DFT results

InAu2Sb (space group Pm), +1.5% uniaxial strain along [010]
functional: PBEsol
lowest zone-center optical phonon frequency (negative if imaginary): 39.12 cm-1

LuSi (space group Cmcm)
functional: r2SCAN
V/N: 19.8 A^3/atom

trigonal AlSnO3 (aluminum tin oxide) (space group P-31m), on the lattice of AlGeO3
functional: r2SCAN
lowest zone-center optical phonon frequency (negative if imaginary): 71.22 cm-1
average high-frequency dielectric constant: 3.541
n_∞ (orientational average): 1.882
signed birefringence (n_ε − n_ω): 0.025

B1 MgSe, -3% biaxial strain in the (001) plane, other dimensions held
functional: SCAN0
calculated smallest direct gap: 5.124 eV
experimental value: unstrained MgSe (zinc blende, F-43m): band gap = 4.05 eV (300 K)

hexagonal intermetallic AuInSn (space group P63mc)
functional: HSE06
remark: doubtful: it includes the strain energy of another functional's geometry
ΔE_f: -0.10 eV per atom

orthorhombic N3Cl (space group Cmc21)
functional: LDA
lowest zone-center optical phonon frequency (negative if imaginary): 70.66 cm-1

monoclinic In2SnSe4 (indium tin selenide) (space group C2/m)
functional: BLYP
remark: doubtful: the gap is so narrow that the bands may be crossed or inverted
calculated band gap: 0.09 eV

orthorhombic Al3GaN2AsSb (space group Pmm2)
functional: PET-MAD-S 1.6 (machine-learned potential)
ω_max(Γ) of the simulation cell: 762.6 cm-1

monoclinic TaNbO2Br4I2 (space group Cm), +0.8% uniaxial strain along [001]
functional: rVV10
E(ε) − E(0): 0.108 meV/atom
uniaxial normal stress (compression negative): 0.163 GPa

trigonal intermetallic Ru3Ti2Al (space group P-3m1)
functional: r2SCAN
bulk modulus K: 230 GPa

β-CuI (space group P-3m1)
functional: rVV10
remark: without LO-TO splitting
ω_max(Γ): 154 cm-1
experimental value: CuI (F-43m): highest zone-centre phonon = 133 cm⁻¹ (single crystal, 80 K, Raman)

hexagonal Os2N (osmium nitride) (space group P63/mmc)
functional: HSEsol
remark: without LO-TO splitting
ω_max(Γ): 493 cm-1

hexagonal intermetallic Ti3Co (space group P63/mmc)
functional: r2SCAN
ΔE_f: 0.04 eV per atom

monoclinic Hg2Al3GaSe4 (mercury aluminum gallium selenide) (space group Cm)
functional: GW (G₀W₀@PBEsol)
remark: doubtful: the cells may differ in a second way, such as a distortion that only some of them made, so their differences needn't come from the stated change
calculated band gap: 1.93 eV

tetragonal Mg2CdZnO4 (magnesium cadmium zinc oxide) (space group P-4m2)
functional: DSH
calculated smallest direct gap: 4.305 eV

tetragonal intermetallic CoPt4Ni (space group P4/mmm)
functional: EAM (force field)
V/N: 13.5 A^3/atom

tetragonal Bi3O4Cl (space group P4/mmm), on the lattice of Bi3O4Br
functional: PBEsol
remark: without LO-TO splitting
ω_max(Γ): 485 cm-1

monoclinic Na2Hf2O5 (sodium hafnium oxide) (space group C2/m)
functional: MACE-MPA-0 (machine-learned potential)
remark: without LO-TO splitting
ω_max(Γ): 763 cm-1

Hf2Zr2S3Se5 (space group P3m1), -1.5% biaxial strain in the (0001) plane
functional: r²SCAN+D3(BJ)
E(ε) − E(0): 5.413 meV/atom
mean in-plane stress (negative in compression): -2.443 GPa

triclinic Hf2Se4IBr3 (space group P1)
functional: MACE-MPA-0+D3(BJ) (machine-learned potential)
G_Hill: 16.69 GPa
Young's modulus (Voigt–Reuss–Hill average): 41.47 GPa
ω_max(Γ) of the simulation cell: 285.1 cm-1
HfSe2I2–HfSe2Br2 mixing energy (C2/m endmembers as reference): 5.760 meV/atom
Hill-averaged Poisson ratio: 0.242

Ga5In3N8 (space group P3m1)
functional: r2SCAN
calculated smallest direct gap: 0.693 eV

hexagonal CaNiCuSi (calcium nickel copper silicide) (space group P63mc)
functional: PET-OMat-S (machine-learned potential)
lowest zone-center optical phonon frequency (negative if imaginary): 56.50 cm-1

rhombohedral intermetallic CoZn5 (space group R32)
functional: r²SCAN+rVV10
calculated band gap: 0.00 eV

monoclinic BaSrHfPtO6 (space group Cm)
functional: r2SCAN
mass per unit volume: 8.618 g cm⁻³
mean distance to the closest neighbouring atom: 2.158 Å
unit-cell edge length a: 9.942 Å
lattice parameter b: 5.738 Å
cell parameter along the c axis: 5.751 Å
β angle of the conventional unit cell: 125.3 deg

trigonal Pt3SSe2Te3 (space group P3m1), +3% uniaxial strain along [1-100]
functional: rVV10
remark: without LO-TO splitting
ω_max(Γ): 251 cm-1

tetragonal Y2O2Te (space group I4/mmm), at 10 GPa
functional: HSE06
calculated smallest direct gap: 3.239 eV

YZrIr2Al (space group F222)
functional: WC
DOS within ~0.4 eV of E_F: 0.712 states/eV per atom

tetragonal intermetallic RhPt (space group I41/amd)
functional: vdW-DF
DOS within ~0.2 eV of E_F: 1.974 states/eV per atom
average Fermi velocity: 3.237 10⁵ m/s

monoclinic Ra4SO3 (space group C2/m)
functional: PBEsol
conduction-band effective mass: 0.27 mₑ

monoclinic Ca2PbI6 (calcium lead iodide) (space group C2/m)
functional: HSE06
calculated band gap: 3.72 eV

B2 ScRu (space group Pm-3m)
functional: PBEsol+DMFT
largest persistent d-electron local moment in the paramagnet: 0.087 Bohr magnetons
maximum instantaneous local moment of a d shell: 1.418 Bohr magnetons
m*/m_band: 1.103

monoclinic NbF2Cl2 (space group P2/c), at 4.5 GPa
functional: r²SCAN+rVV10
V/N: 17.0 A^3/atom